Computed values

We ran PBE on Cu2In2S3Se (C2) (+1% uniaxial strain along [010]) and found that its volume is 23.0 Å³ per atom.
When tetragonal CrReO₆ (#99) is calculated with LDA+U, the density of states within about 0.2 eV of the Fermi level is 0.295 states/eV per atom.
We ran SevenNet-0 (machine-learned potential) on MnCoNi4Al4 (P4mm) (remark: without LO-TO splitting) and found that its top optical phonon is 326 cm⁻¹.
Experiment gives unstrained LiTi2O4 (Fd-3m) a volume of 10.55 Å³/atom (diffraction). When LiTi₂O₄ spinel ((001) in-plane biaxial strain of +3%) is calculated with PBEsol, the volume is 10.8 Å³ per atom.
When orthorhombic ZrNbSi₄ (#38) (at the lattice parameters of TiNbSi₄) is calculated with PBEsol, the mean distance to the nearest neighbour is 2.493 Å and the mean distance from the Zr site to its 10 nearest neighbours is 2.688 Å.
We ran PET-OMAD-S (machine-learned potential) on a freestanding sheet of MgSnS₂ (uniaxially strained by +4% along a shortest lattice vector, transverse dimensions unchanged) and found that its energy relative to the unstrained cell is 9.458 meV/atom and its uniaxial stress, positive in tension is 2.162 N/m.
We ran LAK on rhombohedral MnZn₄Se₅ (#160) and found that its mean electron mass is 0.15 electron masses.
We ran GFN1-xTB (tight binding) on B3 AlAs ((001) in-plane biaxial strain of -0.5%) and found that its energy relative to the unstrained cell is 0.248 meV/atom and its mean in-plane stress, positive in tension is -0.383 GPa.
We ran PW91 on hexagonal HfN (#194) (remark: doubtful) and found that its mean Fermi velocity is 5.028 10⁵ m/s.
We ran PBEsol on hexagonal IrPtGa₆ (#187) (at 4 GPa) and found that its computed band gap is 0.00 eV.
In the lab, NaBr (Fm-3m) shows a volume of 26.64 Å³/atom (diffraction). When hexagonal NaBr (#194) (starting from the P6̄2m structure) is calculated with AM05, the volume is 27.7 Å³ per atom.
Measurements on ScMn6Sn6 (P6/mmm) find a = 5.489, c = 8.989 Å. When ScMn6Sn6 (P6/mmm) is calculated with PBE, the density is 7.967 g/cm³, the mean distance to the nearest neighbour is 2.742 Å, the lattice constant a is 5.407 Å, the lattice constant c is 8.948 Å and the mean distance from the Sc site to its 20 nearest neighbours is 3.327 Å.
When tetragonal LuPb₂SbO₆ (#123) is calculated with r2SCAN, the density is 9.377 g/cm³, the mean distance to the nearest neighbour is 2.174 Å, the lattice constant a is 4.177 Å, the lattice constant c is 8.191 Å and the mean distance from the Sb site to its 2 nearest neighbours is 1.904 Å.
Measurements on ScN (Fm-3m) find a bulk modulus of 221 GPa (powder, synchrotron XRD in a diamond anvil cell to 53.9 GPa). We ran PBEsol on ScN (P63/mmc) (started as NiAs type) and found that its bulk modulus is 198 GPa.
Experiment gives unstrained Cu2ZnSnSe4 (I-4) a = 5.68, c = 11.36 Å. Experiment gives unstrained Cu2ZnSnSe4 (tetragonal, I-4) a density of 5.68 g/cm³. When kesterite Cu₂ZnSnSe₄ ((001) in-plane biaxial strain of -1.5%) is calculated with r2SCAN, the lattice constant a is 5.614 Å, the lattice constant c is 11.60 Å, the density is 5.698 g/cm³, the mean distance to the nearest neighbour is 2.431 Å, the shortest distance from Sn to its first shell of neighbours is 2.577 Å and the longest distance from Sn to its first shell of neighbours is 2.577 Å.
When RuO2 (P42/mnm) is measured, the volume is 10.46 Å³/atom (diffraction). When tetragonal RuO₂ (#136) is calculated with SevenNet-0 (machine-learned potential), the volume is 10.8 Å³ per atom.
When monoclinic Al₄PAs₃ (#8) (Cm ordering, 46% unlike pairs) is calculated with PBE, the energy of formation is -0.52 eV per atom.
When monoclinic TaNbO₅ (#12) (uniaxial [010] strain of -2.4%) is calculated with PBEsol, the volume is 13.5 Å³ per atom.
Experimentally, ZrN (Fm-3m) has a bulk modulus of 249 GPa (cubic rocksalt). When rock-salt ZrN (Fm-3m) is calculated with SevenNet-0 (machine-learned potential), the bulk modulus is 263 GPa.
When In2GaP3 (P3m1) is calculated with MACE-MPA-0 (machine-learned potential), the elastic constant C44 is 27.71 GPa, the Poisson's ratio (Hill average) is 0.304, the Vickers hardness (empirical estimate) is 4.708 GPa, the longitudinal speed of sound in a polycrystal is 5.029 km/s, the transverse speed of sound in a polycrystal is 2.669 km/s and the elastic Debye temperature is 304.5 K.
When cubic CsRbAgAuCl₆ (#216) is calculated with r2SCAN, the volume is 26.8 Å³ per atom.
We ran r²SCAN+rVV10 on hexagonal Ta₂NbC₃ (#187) (at the lattice parameters of Ta₂NbN₃) and found that its density of states within about 0.2 eV of the Fermi level is 0.709 states/eV per atom.
When monoclinic Sc₅YN₆ (#12) is calculated with PET-MAD-S 1.6+D3(BJ) (machine-learned potential) (remark: without LO-TO splitting), the top optical phonon is 672 cm⁻¹.
Experimentally, ZrTiO4 (alloy, Pbcn) has a band gap of 3.65 eV (diffuse reflectance at room temperature). When orthorhombic ZrTiO₄ (#30) is calculated with HSE06, the computed band gap is 4.81 eV.